Formula & Symmetry & Case & Method & Result & measured \\
\hline
delafossite LuAgO$_{2}$ & - & - & r2SCAN+rVV10 & average volume per atom 15.4 Å^3/atom & - \\
AlInSe$_{2}$ & I4/mcm & - & r2SCAN+rVV10 & E$_{form}$ -0.78 eV/atom & - \\
TaInO$_{3}$ & R$\bar{3}$ & - & r2SCAN meta-GGA & magnetic moment per atom 0.00 Bohr magnetons per atom & - \\
In$_{6}$Cu$_{5}$ & P4/mmm & - & DFT (PBE) & magnetic moment per atom 0.00 Bohr magnetons per atom & - \\
CuPt$_{2}$Li & P6$_{3}$/mmc & - & r2SCAN meta-GGA & E$_{form}$ -0.39 eV/atom & - \\
SnAuLi$_{2}$ & F$\bar{4}$3m & - & isotropic Eliashberg theory in PBEsol & T$_{c}$ (isotropic Migdal–Eliashberg) 0.2 K & - \\
MoB$_{3}$ (molybdenum triboride) & R$\bar{3}$m & - & isotropic Eliashberg theory in r2SCAN & T$_{c}$ (isotropic Migdal–Eliashberg) 0.9 K & - \\
NbLi$_{3}$S$_{4}$ & I$\bar{4}$2m & gap: HSE06 & the Bethe-Salpeter equation (on r2SCAN's bands, from HSE06's gap) & first bright exciton energy (based on the HSE06 gap) 2.55 eV & - \\
LiSr2ReN4 & P21/m & - & r2SCAN+rVV10 & average volume per atom 14.7 Å^3/atom & - \\
Tl2InCrI6 & R-3 & - & r2SCAN meta-GGA & lightest principal electron mass 1.21 m0; maximum directional electron effective mass 17.3 m0; electron density-of-states effective mass 3.73 m0; vertical energy gap from the conduction band edge to the next band up 0.28 eV; minimum CB to CB+1 separation ΔE$_{min}$ around the CBM 0.04 eV; smallest principal effective mass of holes 0.80 m0 & - \\
ZnNa$_{2}$GeO$_{4}$ & Pc & - & HSE06 hybrid DFT & theoretical bandgap 4.56 eV & - \\
CsTaF$_{6}$ (cesium hexafluorotantalate) & Cmmm & - & HSE06 hybrid DFT & theoretical bandgap 8.66 eV & - \\
CuNaRb$_{2}$S$_{2}$ & C2/c & - & r2SCAN meta-GGA & E$_{form}$ -1.05 eV/atom & - \\
Nb$_{7}$Zr & Im$\bar{3}$m & - & r2SCAN meta-GGA & magnetic moment per atom 0.00 Bohr magnetons per atom & - \\
GaLi$_{4}$Ge$_{3}$ & P4/mmm & - & DFT (PBEsol) & electron-phonon-coupling-weighted log-average phonon energy 16.0 meV; λ$_{L}$ (clean limit) 30 nm; superconducting coherence length in the clean limit 314 nm; spread of SC gap Δ(k) over the FS 43 %; product λ⟨ω²⟩ of EPC constant and mean square phonon frequency 255 meV² & - \\
Ti$_{2}$Ga$_{5}$NaO$_{12}$ & Pbam & - & r2SCAN meta-GGA & E$_{form}$ -2.46 eV/atom & - \\
BeO & P42/mnm & - & r2SCAN, at 300 K with vibrations & r2SCAN volume at 300 K including vibrational effects 7.22 Å^3/atom & volume = 6.97 Å³/atom (diffraction) \\
TaTiScO$_{6}$ & Cmmm & - & r2SCAN meta-GGA & magnetic moment per atom 0.00 Bohr magnetons per atom & - \\
K$_{2}$BrClF$_{2}$ & Cmcm & gap: HSE06, wavelength: 532, thickness: 500 & an independent-particle absorption spectrum (r2SCAN+rVV10, shifted to HSE06's gap) & theoretical absorption onset relative to the band gap 0.15 eV; n(532 nm) 1.61; 532 nm birefringence 0.590 & - \\
Na$_{4}$P$_{2}$S$_{6}$ (sodium hexathiohypodiphosphate) & C2/m & temperature: 300 & Boltzmann equation in PET-OMAD (on a structure that the potential relaxed and DFT didn't) & phonon mean free path at 50% cumulative lattice thermal conductivity at 300 K (BTE, machine-learning potential) 5.6 nm & - \\
BCN & P3m1 & - & r2SCAN meta-GGA & low-frequency dielectric constant 6.5 & - \\
InBe$_{2}$CuTe$_{4}$ & I$\bar{4}$2m & - & PET-OMAD, harmonic (on a structure that the potential relaxed and DFT didn't) & wavenumber of the lowest-lying q = 0 optical phonon computed with an ML potential (negative for an unstable mode) 68 cm-1; highest zone-centre mode wavenumber from an ML force field neglecting LO/TO splitting 449 cm-1; lowest cell-doubling zone-boundary phonon frequency (MLIP, imaginary modes shown as negative) 43 cm-1; wavenumber of the largest imaginary mode from a machine-learned force field (written as negative, 0 if absent) 0 cm-1; MLIP maximum phonon frequency 459 cm-1; first moment of the normalised phonon DOS from a machine-learned potential 190 cm-1 & - \\
Cu$_{3}$TaMg$_{2}$P$_{4}$ & P$\bar{4}$2m & - & DFT-LDA & theoretical bandgap 0.86 eV & - \\
RuWTa$_{2}$ & Fm$\bar{3}$m & - & r2SCAN meta-GGA & α$_{sol}$ (flat surface) 38 %; −ε′/ε″ (633 nm) 0.00; R(633 nm) 66 %; visible light transmittance of a film 10 nm thick 10 %; polarised reflectance contrast ΔR at 633 nm 0 points; mean interband contribution to Im ε between 800 and 2500 nm 40.2 & - \\
TcO3F & P-421m & - & r2SCAN+rVV10 & theoretical Kane energy at the minimum direct band gap 0.00 eV & - \\
MoS$_{2}$ (molybdenum disulfide) & P6$_{3}$/mmc & - & r2SCAN+D4 & E$_{form}$ -0.98 eV/atom & formation enthalpy = -275.7 kJ/mol (hexagonal, 298 K) \\
AlZn & P6$_{3}$/mmc & - & r2SCAN, from the optical spectrum & intraband plasma frequency 9.33 eV & - \\
NbAuK$_{2}$O$_{4}$ & Amm2 & - & r2SCAN+rVV10 & theoretical bandgap 1.90 eV & - \\
UBC & Cmcm & - & r2SCAN meta-GGA & average volume per atom 12.2 Å^3/atom & - \\
MgSc2Te2I4 & C2/m & - & r2SCAN+rVV10 & effective hole mass m$_{h}$* along the direction of largest mass 13.63 m0; splitting between the top two valence bands at the VBM 0.27 eV; minimum CB to CB+1 separation ΔE$_{min}$ around the CBM 0.25 eV; minimum energy spacing between the highest and second-highest valence bands near the band edge 0.18 eV; smallest effective mass of holes parallel to the layers 0.24 m0; hole mass anisotropy ratio m*$_{max}$/m*$_{min}$ in the layer plane 5.9 & - \\
rhombohedral perovskite lanthanum aluminate & - & - & r2SCAN meta-GGA & conduction-band effective mass 0.85 m0 & - \\
Bi$_{2}$RbBr$_{7}$ & P$\bar{1}$ & - & r2SCAN+rVV10 & average volume per atom 35.0 Å^3/atom & - \\